At the optB86b-vdW level, T′-Nd2CuO4 (remark: 4f moments left out) shows a net magnetic moment μ of 0.01 μ_B/atom.
At the LDA level, Sc5Pb3 (space group P63/mcm) shows a net magnetic moment μ of 0.00 μ_B/atom.
According to r2SCAN, CeWO4Cl (space group Pc) has a net magnetic moment μ of 0.14 μ_B/atom.
According to r2SCAN0, EuVO4 (space group I41/amd) has a net magnetic moment μ of 1.00 μ_B/atom.
At the RPBE level, alpha-Ce3Al shows a net magnetic moment μ of 0.56 μ_B/atom.
According to vdW-DF2, hexagonal Pd2Ge (space group P-62m) has a net magnetic moment μ of 0.00 μ_B/atom.
At the revPBE level, CuHg(SeO3)2 (space group P21/c) (remark: it relaxed far from the starting structure; in its own antiferromagnetic order) shows a net magnetic moment μ of 0.00 μ_B/atom.
According to BEEF-vdW, Pt (space group Fm-3m) has a net magnetic moment μ of 0.21 μ_B/atom.
At the r2SCAN+D4 level, TiB (space group Pnma) shows a net magnetic moment μ of 0.00 μ_B/atom.
At the PBEsol level, Fe2P-type Ni2P shows a net magnetic moment μ of 0.00 μ_B/atom.
At the r2SCAN+rVV10 level, La4Cu6MnS10 (space group P-1) (remark: in its own antiferromagnetic order) shows a net magnetic moment μ of 0.00 μ_B/atom.
According to r2SCAN+D3, blythite (Mn5Si3O12) (remark: D3 may have made this false) has a net magnetic moment μ of 0.00 μ_B/atom.
At the r2SCAN0 level, ferberite (FeWO4) (remark: in its own antiferromagnetic order) shows a net magnetic moment μ of 0.00 μ_B/atom.
According to r2SCAN+rVV10, AuCu3-type TmPt3 (remark: 4f moments left out) has a net magnetic moment μ of 0.00 μ_B/atom.
At the r2SCAN-L level, zinc-blende CuF shows a net magnetic moment μ of 0.04 μ_B/atom.
According to r2SCAN0, LaV2Al20 (space group Fd-3m) has a net magnetic moment μ of 0.02 μ_B/atom.
According to PBEsol, B2 YRh has a net magnetic moment μ of 0.00 μ_B/atom.
According to r2SCAN0, orthopyroxene-type MnGeO3 (remark: in its own antiferromagnetic order) has a net magnetic moment μ of 0.00 μ_B/atom.
According to SCAN, CsCeCdSe3 (space group Cmcm) (remark: in its own antiferromagnetic order) has a net magnetic moment μ of 0.00 μ_B/atom.
At the HSE06+D3 level, Fe2As (space group P4/nmm) shows a net magnetic moment μ of 1.97 μ_B/atom.
According to LDA, EuOs4Sb12 (space group Im-3) has a net magnetic moment μ of 0.37 μ_B/atom. Measurements on it find a saturation moment per atom of 0.3529 μB (1.8 K, magnetisation).
According to r2SCAN, Sc2Al (space group P63/mmc) has a net magnetic moment μ of 0.25 μ_B/atom.
At the revTPSS level, CeSi (space group Pnma) shows a net magnetic moment μ of 0.37 μ_B/atom. In the lab, it shows a saturation moment per atom of 0.875 μB (orthorhombic FeB-type, single crystal).
At the optB88-vdW level, NiTa2O6 (space group P42/mnm) (remark: in its own antiferromagnetic order) shows a net magnetic moment μ of 0.00 μ_B/atom.
According to rVV10, Fe2Ge3 (space group P-4c2) has a net magnetic moment μ of 0.00 μ_B/atom.
According to r2SCAN0, MnBr2 (space group P-3m1) (remark: in its own antiferromagnetic order) has a net magnetic moment μ of 0.00 μ_B/atom.
At the r2SCAN+rVV10 level, UAs2 (space group P4/nmm) (remark: in its own antiferromagnetic order) shows a net magnetic moment μ of 0.00 μ_B/atom.
According to revTPSS, calcite-type FeBO3 (remark: in its own antiferromagnetic order) has a net magnetic moment μ of 0.00 μ_B/atom.
At the RPBE level, hcp Tm (space group P63/mmc) (remark: 4f moments left out) shows a net magnetic moment μ of 0.00 μ_B/atom. Measurements on it find a saturation moment per atom of 7.14 μB (low-temperature saturation magnetization).
At the r2SCAN+rVV10 level, tetragonal Heusler Rh2FeSn shows a net magnetic moment μ of 1.03 μ_B/atom. When Rh2FeSn (I4/mmm) is measured, the saturation moment per atom is 0.76 μB (tetragonally distorted Heusler, from low-field study).
According to HSE06+D3, B2 YIr (space group Pm-3m) (remark: in its own antiferromagnetic order) has a net magnetic moment μ of 0.00 μ_B/atom.
According to revPBE, CsCl-type HoRh (remark: 4f moments left out) has a net magnetic moment μ of 0.00 μ_B/atom.